First-principles data

TiMoAlC in P-3m1 was studied in PBEsol, where its volume equals 13 Å^3/atom.
Within PET-MAD-S 1.6 (machine-learned potential), TaSF2 in P4/mmm, #123 (ε_biax = +1% in the (001) plane) is found to have a volume of 20 Å^3/atom.
Hf3TiAl2C2 in P3m1, #156 (ε_biax = +0.75% in the (10-10) plane) was studied in PBEsol, where its volume equals 16 Å^3/atom.
Ga7AlP8 in P-4m2 (-2.4% biaxial strain in the (001) plane) was studied in MACE-MPA-0 (machine-learned potential), where its volume equals 20 Å^3/atom.
Within PBE, PrMn9In2 in P4/mbm is found to have a volume of 15 Å^3/atom.
Within PET-OMAD-S (machine-learned potential), ordered In0.5Ga0.5N in P3m1, #156 (at 6 GPa) is found to have a volume of 13 Å^3/atom.
perovskite MgGeO3 in Pnma, #62 (uniaxial [001] strain of +1.5%) was studied in MACE-MPA-0 (machine-learned potential), where its volume equals 10 Å^3/atom. Experiment gives unstrained MgGeO3 (C2/c) a volume of 10.88 Å³/atom (293 K, diffraction).
Within PBE+D3(BJ), 2H-NbSe2 in P63/mmc, #194 (ε_biax = -1% in the (0001) plane) is found to have a volume of 20 Å^3/atom. In the lab, unstrained NbSe2 (P63/mmc) shows a volume of 21.44 Å³/atom (diffraction).